First-principles data

In3GaP4 (Pmm2); GW (G0W0 from PBE); calculated bandgap: 1.39 eV; vs lab value: In0.75Ga0.25P (P63mc): band gap = 1.6 eV (nanostructure, 10 K, photoluminescence assigned to band-to-band emission)
Cr₃TiN₂ (No. 44); LAK; calculated bandgap: 0.00 eV
Ni₃Mo₂P (No. 194); DFT (LDA); calculated bandgap: 0.00 eV
Ga₄P₃Sb (No. 38), ε = +1.5% along [100], all other strain components zero; LAK; calculated bandgap: 0.55 eV
Pb2GeSiO8 (P3m1), on the lattice of Sn2GeSiO8; DFT (r2SCAN); calculated bandgap: 0.72 eV
Li₂S (No. 225), in the unit cell of Li₂Se; PBE0; calculated bandgap: 5.15 eV
InGa3Al2N6 (Cm), +2% biaxial strain in the (001) plane; DFT (PBEsol); calculated bandgap: 1.57 eV
Au₆Cs₄S₅ (No. 157), [112̄0] axis strained uniaxially by -0.5%; PBE+D3(BJ); calculated bandgap: 2.28 eV
NbInO₄ (No. 65); GW (G0W0 from PBEsol); calculated bandgap: 3.46 eV
InSb, [001] axis strained uniaxially by -1%; HSE03 (remark: doubtful: the step to a band edge, which was taken from another method's bands, may not hold here); calculated bandgap: 0.00 eV; vs lab value: unstrained InSb (sphalerite, F-43m): band gap = 0.17 eV (300 K, direct)
AlGa₅P₃As₃ (No. 25), ε = +2% along [001], all other strain components zero; HSE06@PBE; calculated bandgap: 1.90 eV
rock-salt YSe (No. 225), 1.5 GPa; SCAN; calculated bandgap: 0.00 eV; vs lab value: YSe (Fm-3m) at ambient pressure: band gap = 0 eV (a metal, no gap)